| Crystal | Space group | Case | Functional | Result | experimental value |
|---|---|---|---|---|---|
| AlGa2InP4 | Pm | +2% [001] uniaxial strain | PBE | lattice constant a 6.496 Å; lattice constant b 3.935 Å; lattice constant c 7.008 Å; density 3.755 g/cm³; mean distance to the nearest neighbour 2.409 Å; shortest distance from Ga to its first shell of neighbours 2.368 Å | - |
| ZnSiSe3 | Cm | at 1 GPa | rVV10 | lattice constant a 14.53 Å; lattice constant b 3.608 Å; lattice constant c 9.089 Å; density 4.627 g/cm³; mean distance to the nearest neighbour 2.394 Å; shortest distance from Si to its first shell of neighbours 2.304 Å | - |
| TaBiBa2O6 | P4/mmm | - | PBE | lattice constant a 4.323 Å; lattice constant c 8.718 Å; density 7.752 g/cm³; mean distance to the nearest neighbour 2.272 Å | - |
| K2Ge2Se5 | P21/m | - | PBE | lattice constant a 10.05 Å; lattice constant b 12.02 Å; lattice constant c 10.32 Å; density 3.294 g/cm³; mean distance to the nearest neighbour 2.568 Å; β of the conventional cell 90.87 ° | a = 10.202, b = 11.544, c = 9.806 Å (on the paper's own axes); K2Ge2Se5 (monoclinic, first modification): density = 3.59 g/cm³ (directly measured density) |
| Cr4NaO8 | P1 | - | PBE+U | lattice constant a 2.991 Å; lattice constant b 7.089 Å; lattice constant c 7.239 Å | - |
| CdI2-type magnesium bromide | P-3m1 | - | PBE+D3(BJ) | lattice constant a 3.814 Å; lattice constant c 6.264 Å; density 3.874 g/cm³; mean distance to the nearest neighbour 2.670 Å; shortest distance from Br to its first shell of neighbours 2.670 Å; longest distance from Br to its first shell of neighbours 2.670 Å | a = 3.82 Å (CdI2 type), density = 3.72 g/cm³ (given as specific gravity) |
| Ti5HfN6 | C2/m | +0.8% [100] uniaxial strain | PBEsol | lattice constant a 9.610 Å; lattice constant b 4.260 Å; lattice constant c 6.026 Å; density 7.122 g/cm³; mean distance to the nearest neighbour 2.093 Å; shortest distance from N to its first shell of neighbours 2.064 Å | - |
| bct Sn | I4/mmm | +2.4% biaxial strain in the (110) plane | r²SCAN | lattice constant a 3.517 Å; lattice constant c 4.483 Å; density 7.120 g/cm³; mean distance to the nearest neighbour 3.296 Å; shortest distance from Sn to its first shell of neighbours 3.296 Å; longest distance from Sn to its first shell of neighbours 3.517 Å | unstrained Sn (A5, I41/amd): density = 7.3 g/cm³ (298 K); unstrained Sn (I4/mmm): a = 3.182, c = 5.831 Å (diffraction) |
| NiPdCoFe | Pmmm | -3% [010] uniaxial strain | PBEsol | lattice constant a 3.628 Å; lattice constant b 3.479 Å; lattice constant c 3.720 Å; density 9.899 g/cm³; mean distance to the nearest neighbour 2.513 Å; shortest distance from Pd to its first shell of neighbours 2.513 Å | - |
| GaB2P3 | Cmc21 | -1.2% biaxial strain in the (100) plane | PBE | lattice constant a 3.397 Å; lattice constant b 17.85 Å; lattice constant c 5.588 Å; density 3.612 g/cm³; mean distance to the nearest neighbour 2.019 Å; shortest distance from B to its first shell of neighbours 1.959 Å | - |
| Bi2TiAlO6 | I4/m | at 12 GPa | LDA | lattice constant a 5.232 Å; lattice constant c 7.705 Å; density 9.273 g/cm³; mean distance to the nearest neighbour 1.981 Å; shortest distance from Ti to its first shell of neighbours 1.927 Å; longest distance from Ti to its first shell of neighbours 1.963 Å | - |
| Al3NPAs | P3m1 | +0.75% [0001] uniaxial strain | PBE | lattice constant a 3.679 Å; lattice constant c 9.239 Å; density 3.080 g/cm³; mean distance to the nearest neighbour 2.165 Å; shortest distance from Al to its first shell of neighbours 1.901 Å; longest distance from Al to its first shell of neighbours 2.468 Å | - |
| MgGePBi | R3m | -1.6% [1-100] uniaxial strain | PBE | lattice constant a 3.573 Å; density 5.378 g/cm³; mean distance to the nearest neighbour 2.604 Å; shortest distance from Mg to its first shell of neighbours 2.535 Å; longest distance from Mg to its first shell of neighbours 2.535 Å | - |
| zinc oxide | P4/mmm | biaxial ε∥ = -2.4%, (001) plane | rVV10 | lattice constant a 2.792 Å; lattice constant c 3.504 Å; density 4.949 g/cm³; mean distance to the nearest neighbour 1.974 Å; shortest distance from Zn to its first shell of neighbours 1.974 Å; longest distance from Zn to its first shell of neighbours 1.974 Å | unstrained ZnO (P63mc): density = 5.606 g/cm³ (bulk) |
| Bi2AsS3 | P-3m1 | at 1 GPa | LDA | lattice constant a 4.254 Å; lattice constant c 8.223 Å; density 7.588 g/cm³; mean distance to the nearest neighbour 2.788 Å; mean distance from the As site to its 6 nearest neighbours 2.736 Å | - |
| CoRhRuTa | Pmmm | +3% [010] uniaxial strain | PBEsol | lattice constant a 3.686 Å; lattice constant b 3.883 Å; lattice constant c 3.790 Å; density 13.59 g/cm³; mean distance to the nearest neighbour 2.643 Å; shortest distance from Ta to its first shell of neighbours 2.643 Å | - |